Relaxed structures from a DFT study of interstitial Mo in Ge (Fd-3m)

They can include metastable forms and reference structures, such as a clean host or a free molecule. Learned potentials proposed many of the starting structures, and made any amorphous part.

A periodic cell (Ge54Mo, charge +3, net moment 1 μB), relaxed in DD-RSH-CAM:
55
Lattice="8.5147 -8.5147 0 8.5147 0 8.5147 0 -8.5147 8.5147" pbc="T T T"
Ge 7.785 -6.387 2.132
Ge 4.964 -3.566 2.132
Ge 2.079 -0.754 2.126
Ge 6.384 -7.804 3.55
Ge 3.55 -4.969 3.55
Ge 9.218 -10.651 3.6
Ge 4.967 -6.387 4.947
Ge 7.793 -9.212 4.968
Ge 10.596 -6.357 4.996
Ge 2.143 -3.559 4.968
Ge 7.794 -3.558 4.962
Ge 4.992 -0.755 4.989
Ge 9.229 -13.46 6.408
Ge 6.409 -10.642 6.407
Ge 12.042 -10.64 6.404
Ge 3.558 -7.796 6.369
Ge 9.224 -7.825 6.405
Ge 6.376 -4.976 6.367
Ge 7.815 -12.055 7.81
Ge 4.963 -9.215 7.777
Ge 10.633 -9.234 7.81
Ge 2.142 -6.391 7.778
Ge 7.792 -6.384 7.775
Ge 13.48 -6.388 7.805
Ge 4.969 -3.558 7.773
Ge 10.557 -3.472 7.944
Ge 7.881 -0.797 7.944
Ge 9.252 -16.267 9.242
Ge 6.394 -13.472 9.203
Ge 12.036 -13.453 9.196
Ge 14.844 -10.68 9.25
Ge 3.6 -10.613 9.244
Ge 9.224 -10.644 9.231
Ge 6.414 -7.835 9.196
Ge 12.052 -7.817 9.203
Ge 9.191 -5.024 9.248
Ge 4.965 -6.389 10.524
Ge 10.639 -12.059 10.628
Ge 7.81 -9.229 10.629
Ge 13.483 -9.205 10.645
Ge 10.665 -6.387 10.646
Ge 7.837 -3.521 10.644
Ge 12.065 -16.319 11.97
Ge 9.224 -13.466 12.034
Ge 14.889 -13.491 11.999
Ge 6.403 -10.645 12.032
Ge 12.042 -10.636 12.03
Ge 9.229 -7.824 12.032
Mo 13.481 -14.902 13.514
Ge 13.453 -11.998 13.505
Ge 10.654 -9.215 13.479
Ge 7.87 -6.419 13.512
Ge 15.021 -16.426 14.918
Ge 11.964 -13.353 14.917
Ge 9.224 -10.644 14.856

A periodic cell (Ge54Mo, charge +2, net moment 2 μB), relaxed in DD-RSH-CAM:
55
Lattice="8.5147 -8.5147 0 8.5147 0 8.5147 0 -8.5147 8.5147" pbc="T T T"
Ge 7.793 -6.382 2.137
Ge 4.969 -3.559 2.137
Ge 2.07 -0.765 2.099
Ge 9.216 -10.652 3.597
Ge 6.384 -7.802 3.556
Ge 3.55 -4.969 3.556
Ge 7.796 -9.213 4.967
Ge 4.966 -6.387 4.954
Ge 10.626 -6.362 4.983
Ge 2.14 -3.556 4.968
Ge 7.798 -3.556 4.959
Ge 4.988 -0.728 4.976
Ge 9.222 -13.467 6.402
Ge 6.403 -10.647 6.403
Ge 12.051 -10.631 6.396
Ge 3.553 -7.801 6.375
Ge 9.234 -7.816 6.396
Ge 6.381 -4.972 6.375
Ge 7.814 -12.056 7.808
Ge 4.962 -9.222 7.779
Ge 10.637 -9.229 7.806
Ge 2.133 -6.392 7.779
Ge 7.801 -6.385 7.775
Ge 13.482 -6.384 7.827
Ge 4.967 -3.551 7.775
Ge 10.566 -3.486 7.897
Ge 7.866 -0.787 7.899
Ge 9.233 -16.277 9.239
Ge 6.402 -13.465 9.224
Ge 12.039 -13.46 9.198
Ge 14.852 -10.665 9.246
Ge 3.589 -10.633 9.239
Ge 9.226 -10.642 9.23
Ge 6.409 -7.83 9.197
Ge 12.049 -7.82 9.223
Ge 9.206 -5.016 9.244
Ge 4.963 -6.392 10.537
Ge 10.641 -12.06 10.626
Ge 7.81 -9.227 10.625
Ge 7.839 -3.518 10.623
Ge 13.479 -9.212 10.651
Ge 10.657 -6.391 10.651
Ge 12.037 -16.346 11.956
Ge 9.232 -13.466 12.048
Ge 14.912 -13.468 11.995
Ge 6.404 -10.637 12.046
Ge 12.041 -10.643 12.045
Ge 9.223 -7.825 12.046
Mo 13.481 -14.903 13.471
Ge 13.458 -12.018 13.495
Ge 10.648 -9.219 13.477
Ge 7.847 -6.416 13.501
Ge 9.221 -10.645 14.871
Ge 14.996 -16.397 14.968
Ge 11.995 -13.377 14.967

A periodic cell (Ge54Mo, net moment 2 μB), relaxed in DD-RSH-CAM:
55
Lattice="8.5147 -8.5147 0 8.5147 0 8.5147 0 -8.5147 8.5147" pbc="T T T"
Ge 7.788 -6.367 2.123
Ge 4.983 -3.561 2.126
Ge 2.133 -0.7 2.167
Ge 6.388 -7.81 3.549
Ge 3.543 -4.966 3.549
Ge 9.22 -10.648 3.572
Ge 7.801 -9.223 4.973
Ge 4.966 -6.388 4.952
Ge 10.618 -6.308 4.974
Ge 2.131 -3.552 4.973
Ge 7.813 -3.536 4.956
Ge 5.037 -0.725 4.971
Ge 9.202 -13.492 6.376
Ge 6.377 -10.665 6.378
Ge 12.072 -10.619 6.371
Ge 3.543 -7.81 6.374
Ge 9.246 -7.797 6.371
Ge 6.389 -4.964 6.373
Ge 13.49 -6.383 7.728
Ge 7.794 -12.074 7.789
Ge 4.966 -9.233 7.775
Ge 10.66 -9.207 7.785
Ge 2.119 -6.387 7.773
Ge 7.813 -6.39 7.771
Ge 4.964 -3.539 7.77
Ge 10.579 -3.484 7.939
Ge 7.871 -0.783 7.94
Ge 6.365 -13.498 9.192
Ge 12.041 -13.462 9.176
Ge 9.228 -10.639 9.183
Ge 6.405 -7.824 9.178
Ge 12.09 -7.784 9.19
Ge 9.256 -16.282 9.273
Ge 14.861 -10.685 9.275
Ge 3.585 -10.607 9.276
Ge 9.191 -5.01 9.27
Ge 4.968 -6.382 10.516
Ge 10.636 -12.054 10.597
Ge 7.814 -9.23 10.598
Ge 13.463 -9.214 10.64
Ge 10.659 -6.409 10.638
Ge 7.793 -3.569 10.678
Ge 12.092 -16.28 12.023
Ge 9.224 -13.452 12.038
Ge 14.863 -13.521 12.033
Ge 12.037 -10.651 12.045
Ge 6.412 -10.636 12.041
Ge 9.22 -7.832 12.044
Ge 13.419 -12.043 13.491
Ge 10.632 -9.237 13.473
Ge 7.825 -6.459 13.496
Mo 13.482 -14.902 13.591
Ge 9.225 -10.647 14.919
Ge 15.045 -16.469 14.979
Ge 11.921 -13.337 14.974

A periodic cell (Ge54Mo, charge -1, net moment 3 μB), relaxed in DD-RSH-CAM:
55
Lattice="8.5147 -8.5147 0 8.5147 0 8.5147 0 -8.5147 8.5147" pbc="T T T"
Ge 7.785 -6.366 2.125
Ge 4.996 -3.556 2.126
Ge 2.119 -0.718 2.154
Ge 9.21 -10.649 3.581
Ge 6.386 -7.818 3.551
Ge 3.549 -4.959 3.551
Ge 10.633 -6.337 4.932
Ge 7.784 -9.234 4.993
Ge 4.969 -6.387 4.957
Ge 2.143 -3.539 4.984
Ge 7.815 -3.536 4.96
Ge 5.049 -0.712 4.953
Ge 9.224 -13.491 6.382
Ge 6.344 -10.695 6.37
Ge 12.096 -10.606 6.369
Ge 3.547 -7.812 6.386
Ge 9.245 -7.786 6.361
Ge 6.392 -4.961 6.384
Ge 13.47 -6.355 7.701
Ge 7.795 -12.077 7.782
Ge 4.975 -9.237 7.783
Ge 10.665 -9.199 7.774
Ge 2.124 -6.389 7.793
Ge 7.82 -6.387 7.781
Ge 4.96 -3.54 7.785
Ge 10.554 -3.452 7.934
Ge 7.827 -0.747 7.9
Ge 6.361 -13.501 9.187
Ge 12.058 -13.477 9.202
Ge 9.24 -10.644 9.175
Ge 6.412 -7.825 9.193
Ge 12.1 -7.775 9.18
Ge 9.238 -16.295 9.269
Ge 14.858 -10.663 9.273
Ge 3.583 -10.611 9.279
Ge 9.185 -4.987 9.28
Ge 4.983 -6.393 10.546
Ge 10.639 -12.06 10.604
Ge 7.833 -9.234 10.598
Ge 13.444 -9.22 10.649
Ge 10.67 -6.399 10.624
Ge 7.776 -3.551 10.677
Ge 12.087 -16.332 12.003
Ge 14.906 -13.532 12.047
Ge 6.422 -10.63 12.049
Ge 9.263 -7.845 12.039
Ge 9.225 -13.456 12.053
Ge 12.055 -10.686 12.072
Ge 7.878 -6.429 13.44
Ge 13.384 -12.113 13.519
Ge 10.656 -9.251 13.474
Mo 13.428 -14.878 13.563
Ge 15.059 -16.399 14.936
Ge 9.203 -10.619 14.917
Ge 11.833 -13.375 15.022

A periodic cell (Ge54Mo, charge +1, net moment 3 μB), relaxed in DD-RSH-CAM with forces of up to 0.11 eV/Å left:
55
Lattice="8.5147 -8.5147 0 8.5147 0 8.5147 0 -8.5147 8.5147" pbc="T T T"
Ge 7.798 -6.376 2.134
Ge 4.973 -3.548 2.136
Ge 2.096 -0.736 2.128
Ge 9.215 -10.653 3.582
Ge 6.391 -7.808 3.552
Ge 3.545 -4.962 3.552
Ge 4.966 -6.388 4.945
Ge 7.801 -3.548 4.948
Ge 7.802 -9.219 4.971
Ge 10.649 -6.356 4.983
Ge 2.136 -3.549 4.971
Ge 4.994 -0.697 4.982
Ge 9.209 -13.473 6.388
Ge 6.395 -10.662 6.39
Ge 12.061 -10.616 6.385
Ge 3.548 -7.807 6.367
Ge 9.247 -7.808 6.384
Ge 6.384 -4.968 6.366
Ge 7.801 -12.068 7.807
Ge 4.962 -9.235 7.765
Ge 10.648 -9.218 7.805
Ge 2.12 -6.392 7.764
Ge 7.811 -6.385 7.762
Ge 13.482 -6.387 7.808
Ge 4.967 -3.54 7.761
Ge 10.558 -3.482 7.915
Ge 7.873 -0.799 7.916
Ge 9.242 -16.282 9.248
Ge 6.381 -13.481 9.224
Ge 12.035 -13.459 9.162
Ge 9.225 -10.643 9.213
Ge 6.41 -7.833 9.163
Ge 12.067 -7.806 9.223
Ge 14.857 -10.681 9.262
Ge 3.583 -10.62 9.25
Ge 9.193 -5.014 9.26
Ge 4.969 -6.384 10.486
Ge 10.641 -12.064 10.608
Ge 7.807 -9.225 10.608
Ge 13.475 -9.219 10.65
Ge 10.655 -6.397 10.648
Ge 7.808 -3.551 10.659
Ge 12.079 -16.3 11.954
Ge 14.865 -13.519 12.005
Ge 12.041 -10.652 12.042
Ge 9.22 -7.825 12.042
Ge 9.239 -13.47 12.05
Ge 6.397 -10.622 12.051
Ge 13.446 -12.032 13.491
Ge 10.641 -9.229 13.469
Ge 7.839 -6.427 13.494
Mo 13.479 -14.904 13.604
Ge 9.221 -10.649 14.883
Ge 15.038 -16.417 15.005
Ge 11.969 -13.343 15.002

A periodic cell (Ge54Mo, charge +1, net moment 1 μB), relaxed in DD-RSH-CAM:
55
Lattice="8.5147 -8.5147 0 8.5147 0 8.5147 0 -8.5147 8.5147" pbc="T T T"
Ge 7.789 -6.375 2.131
Ge 4.978 -3.564 2.132
Ge 2.104 -0.731 2.123
Ge 9.221 -10.647 3.582
Ge 6.383 -7.805 3.554
Ge 3.548 -4.97 3.554
Ge 7.798 -9.22 4.97
Ge 4.966 -6.387 4.959
Ge 10.605 -6.336 4.969
Ge 2.134 -3.554 4.97
Ge 7.807 -3.545 4.968
Ge 5.009 -0.746 4.963
Ge 9.216 -13.478 6.393
Ge 6.39 -10.654 6.394
Ge 12.06 -10.635 6.391
Ge 3.548 -7.804 6.383
Ge 9.231 -7.808 6.389
Ge 6.384 -4.97 6.382
Ge 7.81 -12.059 7.801
Ge 4.965 -9.225 7.786
Ge 10.646 -9.221 7.797
Ge 2.128 -6.388 7.786
Ge 7.801 -6.389 7.785
Ge 13.485 -6.384 7.771
Ge 4.965 -3.552 7.785
Ge 10.59 -3.496 7.913
Ge 7.854 -0.766 7.912
Ge 6.388 -13.478 9.203
Ge 12.047 -13.47 9.208
Ge 9.229 -10.638 9.216
Ge 6.398 -7.821 9.209
Ge 12.065 -7.804 9.206
Ge 9.24 -16.281 9.254
Ge 14.857 -10.666 9.255
Ge 3.588 -10.624 9.257
Ge 9.204 -5.01 9.252
Ge 10.64 -12.058 10.615
Ge 7.81 -9.228 10.615
Ge 13.47 -9.212 10.646
Ge 4.965 -6.388 10.568
Ge 10.657 -6.399 10.646
Ge 7.824 -3.533 10.633
Ge 12.044 -16.335 12.017
Ge 9.222 -13.451 12.044
Ge 14.918 -13.468 12.02
Ge 6.415 -10.644 12.044
Ge 12.032 -10.643 12.047
Ge 9.226 -7.837 12.047
Mo 13.483 -14.9 13.46
Ge 13.446 -12.026 13.48
Ge 10.64 -9.229 13.485
Ge 7.844 -6.43 13.486
Ge 15.003 -16.427 14.932
Ge 11.963 -13.373 14.932
Ge 9.224 -10.645 14.908
